We ran r2SCAN on RbMn2Te2 (Fmmm, orthorhombic) and found that its volume is 29.6 Å³ per atom.
When LaCuS2 (P2_1/c, monoclinic) is calculated with PBE, the volume is 20.9 Å³ per atom. Experiment gives it a volume of 20.86 Å³/atom (diffraction).
We ran r2SCAN+U on CaFe2O4-type NaCr2O4 and found that its volume is 9.8 Å³ per atom.
We ran r2SCAN on europium fluorochloride (Pnma, orthorhombic) and found that its volume is 19.1 Å³ per atom.
We ran r2SCAN on MgBeF4 (Cmcm) and found that its volume is 10.5 Å³ per atom.
We ran r2SCAN+U on Ho2NiMnO6 double perovskite and found that its volume is 10.7 Å³ per atom.
We ran r2SCAN+U on BeCrF6 (R-3) and found that its volume is 9.9 Å³ per atom.
When Y2NCl3 (P21/m) is calculated with HSE06, the volume is 23.9 Å³ per atom. In experiments on Y2NCl3 (C2/m), the volume is 21.86 Å³/atom (diffraction).